First-principles data

r2SCAN run on NbLaBa2O6 in #12, biaxially strained by -0.8% in the (010) plane finished: lattice constant a = 10.44 angstrom, length of lattice vector b = 6.136 angstrom, c-axis lattice parameter = 6.122 angstrom, ρ = 6.236 g/cc, avg. NN distance r_NN = 2.171 angstrom, minimum distance from La to its nearest neighbors = 2.372 angstrom
LDA run on Ga3PAsSb in #156, biaxially strained by -0.75% in the (0001) plane (remark: doubtful) finished: density of states within about 0.2 eV of the Fermi energy = 0.027 states/eV per atom
PBE+D3(BJ) run on TaHfVS6 in #156, fixed VHfTaSe6 cell finished: avg. NN distance r_NN = 2.484 angstrom, ⟨d_NN⟩ (S site, 3-fold coordination) = 2.485 angstrom
LDA+SOC run on TiMoS2Se2 in P3m1, on the lattice of WMoS2Se2 finished: calculated band gap E_g = 0.00 eV
r2SCAN run on AlNaK2F6 in #225 finished: minimum optical phonon frequency ω_min at the Γ point (imaginary modes negative) = 64.37 cm-1, mean electronic dielectric constant ε_∞ = 1.946, directionally averaged long-wavelength refractive index = 1.395, birefringence (n_e − n_o) = 0.000; vs measured: refractive index 1.376 (elpasolite, at 589 nm)
PBEsol run on ZnSnTe2, ultrathin sheet, -1.5% equibiaxial in-plane strain (remark: doubtful) finished: E_vac − E_VBM = 5.48 eV
rVV10 run on fcc Al finished: second-order elastic constant C44 = 39.09 GPa, Hill-averaged Poisson ratio = 0.313, aggregate compressional wave velocity V_P = 6.734 km/s, polycrystalline transverse sound velocity = 3.515 km/s, Debye temperature from elastic constants = 461.2 K; vs measured: C44 28.2 GPa (fcc, 298 K), Poisson's ratio 0.35 (polycrystal, 295 K), longitudinal speed of sound 6320 m/s, or 6.32 km/s (acoustic wave velocities), transverse speed of sound 3100 m/s (fcc, 293 K), Debye temperature 385 K (calorimetric, Debye fit near T = 0.3 theta)
PBEsol run on FeSi in Pm-3m (remark: doubtful) finished: density of states within about 0.2 eV of the Fermi energy = 0.237 states/eV per atom
PBE+D3(BJ) run on stannite GaZn2CuS4, [001] axis strained uniaxially by +1% finished: harmonic mean of the directional hole effective masses = 0.442 m_e
PBE run on MgSrF4 in #36, biaxially strained by +1% in the (001) plane finished: V/N = 14.0 Å³ per atom; vs measured: unstrained MgSrF4 (P21): volume 13.20 Å³/atom (150 K, diffraction)
r2SCAN run on Al5CuCo in #8, [010] axis strained uniaxially by +2.4% finished: lattice constant a = 11.87 angstrom, length of lattice vector b = 2.761 angstrom, c-axis lattice parameter = 6.310 angstrom, ρ = 4.272 g/cc, avg. NN distance r_NN = 2.514 angstrom, minimum distance from Al to its nearest neighbors = 2.470 angstrom
r2SCAN run on Hf2ZrSnO8 in R3m (remark: doubtful) finished: conduction-band effective mass = 1.52 m_e
r2SCAN run on epsilon-Fe (remark: doubtful) finished: density of states within about 0.2 eV of the Fermi energy = 1.177 states/eV per atom, average Fermi velocity = 3.800 10⁵ m/s, arithmetic mean of the Voigt and Reuss shear moduli = 197.4 GPa, modulus of elasticity (Hill average) = 491.3 GPa, second-order elastic constant C11 = 585.5 GPa, second-order elastic constant C12 = 196.2 GPa; vs measured: Fe (bcc): Young's modulus 205 GPa (polycrystal, random grain orientation); Fe (α bcc, Im-3m): shear modulus 82 GPa
PET-OMAD-S (machine-learned potential) run on Hf2ZrTiO8 in P-42m, -1.5% biaxial strain in the (001) plane finished: V/N = 10.4 Å³ per atom
PET-OMAD-S (machine-learned potential) run on CuAu-ordered InCuS2, [100] axis strained uniaxially by -1% finished: minimum optical phonon frequency ω_min at the Γ point (imaginary modes negative) = 60.94 cm-1
SevenNet-l3i5 (machine-learned potential) run on Fe4AlLiSe8 in #216 finished: arithmetic mean of the Voigt and Reuss shear moduli = 15.22 GPa, modulus of elasticity (Hill average) = 42.63 GPa, second-order elastic constant C11 = 88.70 GPa, second-order elastic constant C12 = 62.85 GPa, second-order elastic constant C44 = 16.97 GPa
PBEsol run on VTi3O8 in #115, external pressure of 7.5 GPa finished: calculated band gap E_g = 0.00 eV
B3PW91 run on K4AgAuSbAs in Cm, +0.75% biaxial strain in the (001) plane finished: calculated band gap E_g = 2.01 eV
PBE+D3(BJ) run on WSSe in P3m1, +0.75% uniaxial strain along [11-20] finished: lattice constant a = 3.218 angstrom, c-axis lattice parameter = 24.89 angstrom, ρ = 8.733 g/cc, avg. NN distance r_NN = 2.460 angstrom, minimum distance from W to its nearest neighbors = 2.410 angstrom, longest W–X distance (X = first-shell neighbor) = 2.536 angstrom
PBE run on ferroelectric NbLiO3 in #161 finished: enthalpy of formation = -2.62 eV per atom; vs measured: formation enthalpy -2.782 eV/atom (rhombohedral, powder, 298 K, oxide melt solution calorimetry with thermochemical cycle)
MACE-MPA-0 (machine-learned potential) run on V6TaN7 in #148 finished: arithmetic mean of the Voigt and Reuss shear moduli = 68.51 GPa, modulus of elasticity (Hill average) = 186.4 GPa, second-order elastic constant C11 = 314.5 GPa, second-order elastic constant C12 = 169.4 GPa, second-order elastic constant C13 = 183.3 GPa, second-order elastic constant C33 = 299.8 GPa
PET-OMat-S+D3(BJ) (machine-learned potential) run on InGa4As5 in Imm2, +1% biaxial strain in the (001) plane finished: strain energy = 1.326 meV atom⁻¹, mean in-plane stress σ_∥ (positive = tensile) = 0.876 GPa
PBEsol run on WHfO5 in #6, under biaxial strain of +3% in the (100) plane, other dimensions fixed finished: avg. NN distance r_NN = 1.921 angstrom, minimum distance from W to its nearest neighbors = 1.802 angstrom, longest W–X distance (X = first-shell neighbor) = 2.047 angstrom
AM05 run on zincblende InAs (remark: without LO-TO splitting) finished: highest optical phonon frequency at Γ = 212 cm-1; vs measured: highest zone-centre phonon 221.8 cm⁻¹ (polycrystal, 295 K, micro-Raman)